Computed values

Within OFR2, tetragonal TaAu<sub>5</sub> (P4/mmm) (ε_[100] = -1.5%, uniaxial) is found to have a volume per atom of 17.1 Å³/atom.
Within PBEsol, Fe3Ru2Pt4Ni3 (P2/m) (remark: not the ground state) is found to have a volume per atom of 12.8 Å³/atom.
monoclinic K<sub>3</sub>TaSeTe<sub>3</sub> (Cm) (Cm-type order, 44% pairs of dissimilar atoms) was studied in HSE06, where its volume per atom equals 38.9 Å³/atom.
orthorhombic MgCuSn<sub>2</sub> (Cmcm) was studied in LDA, where its volume per atom equals 20.5 Å³/atom.
Within r2SCAN-L, tetragonal TiTaRu<sub>2</sub>Ga<sub>4</sub> (P4mm) is found to have a volume per atom of 15.9 Å³/atom.
cubic TaRhNi<sub>4</sub> (F-43m) (+2% biaxial strain parallel to (111)) was studied in HSE06, where its volume per atom equals 12.1 Å³/atom.
rhombohedral Ga<sub>3</sub>Al<sub>2</sub>P<sub>4</sub>Sb (R3m) (-1.5% biaxial strain parallel to (11-20)) was studied in SevenNet-0 (machine-learned potential), where its volume per atom equals 21.8 Å³/atom.
Within PBEsol, tetragonal Sr<sub>2</sub>Zn<sub>3</sub>Al<sub>5</sub> (P-4m2) (+3% biaxial strain parallel to (110)) is found to have a volume per atom of 21.4 Å³/atom.
Within r2SCAN, rhombohedral Ga<sub>4</sub>PBi<sub>3</sub> (R3m) is found to have a volume per atom of 28.9 Å³/atom.
Within Stillinger-Weber (force field), trigonal Cd<sub>3</sub>Hg<sub>2</sub>Zn<sub>3</sub>S<sub>8</sub> (P3m1) (ε_[0001] = -1%, uniaxial) is found to have a volume per atom of 22.8 Å³/atom.
Within SevenNet-l3i5+D3(BJ) (machine-learned potential), monoclinic Mg<sub>3</sub>Bi<sub>2</sub>S<sub>2</sub>Cl<sub>8</sub> (C2/m) is found to have a volume per atom of 24.6 Å³/atom.
A15 trivanadium silicide (ε_[110] = +1%, uniaxial) was studied in CHGNet 0.3.0 (machine-learned potential), where its volume per atom equals 13.1 Å³/atom. Experimentally, unstrained V3Si (Pm-3n) has a volume of 13.03 Å³/atom (diffraction).
tetragonal Nb<sub>2</sub>RuMo (P4/mmm) was studied in r2SCAN, where its volume per atom equals 16.2 Å³/atom.
monoclinic CoPSe (cobalt phosphoselenide) (P2<sub>1</sub>/c) (at p = 12 GPa) was studied in HSE06, where its volume per atom equals 13.6 Å³/atom.
C12H10Cl2ZnN2O4 (P-1) (+3% uniaxial strain along [100]) was studied in HSE06+D3, where its volume per atom equals 10.7 Å³/atom.
Within PET-OMat-S (machine-learned potential), orthorhombic Co<sub>2</sub>PtPd (Pmmm) is found to have a volume per atom of 13.4 Å³/atom.
MgCoAu2B (P4/mmm) was studied in BEEF-vdW, where its volume per atom equals 15.1 Å³/atom.
Within r2SCAN, rhombohedral PbB<sub>2</sub>ZrO<sub>6</sub> (R-3) (at p = 8 GPa) is found to have a volume per atom of 11.6 Å³/atom.
TlSe-type InGaTe2 (I4/mcm) was studied in MACE-MPA-0 (machine-learned potential), where its volume per atom equals 31.4 Å³/atom.
orthorhombic Ti<sub>2</sub>Pb (Cmcm) was studied in r2SCAN, where its volume per atom equals 19.1 Å³/atom.
tetragonal ordered CdS<sub>0.8</sub>Se<sub>0.2</sub> (I4/m) (ε_[001] = -2%, uniaxial) was studied in PBEsol, where its volume per atom equals 19.9 Å³/atom.
Within PBEsol, rhombohedral LaY<sub>3</sub>Zn<sub>3</sub>Ga (R-3m) (R-3m-type order, 50% pairs of dissimilar atoms) is found to have a volume per atom of 22.8 Å³/atom.
Within MACE-MPA-0 (machine-learned potential), trigonal RhPt<sub>4</sub>Ag<sub>3</sub> (P3m1) is found to have a volume per atom of 16.3 Å³/atom.
Within PET-OMat-S (machine-learned potential), rhombohedral PrAlH<sub>6</sub> (R-3m) is found to have a volume per atom of 9.5 Å³/atom.
Within r2SCAN, orthorhombic Sc<sub>2</sub>CuGa<sub>2</sub> (Amm2) is found to have a volume per atom of 17.4 Å³/atom.
monoclinic In<sub>2</sub>Al<sub>2</sub>SeS<sub>3</sub> (C2/m) (C2/m-type order, 60% pairs of dissimilar atoms) was studied in PBEsol, where its volume per atom equals 25.1 Å³/atom.
Within PBEsol, Ti2W5 (C2/m) is found to have a volume per atom of 15.6 Å³/atom.
Within OFR2, orthorhombic ordered In<sub>0.25</sub>Al<sub>0.75</sub>P (Amm2) (+1% biaxial strain parallel to (100)) is found to have a volume per atom of 21.8 Å³/atom.
Pd4Co5 (I4/mmm) (no spin) was studied in PBEsol, where its volume per atom equals 12.1 Å³/atom.
Within SevenNet-l3i5 (machine-learned potential), tetragonal SrEuPd<sub>4</sub>Sn<sub>4</sub> (P4mm) is found to have a volume per atom of 23.7 Å³/atom.
tetragonal LaAuCuGa<sub>2</sub> (P4/nmm) was studied in PBEsol, where its volume per atom equals 18.9 Å³/atom.
Within PBE0-1/3, monoclinic Cu<sub>2</sub>HgGeS<sub>3</sub>Se (Cm) is found to have a volume per atom of 20.7 Å³/atom.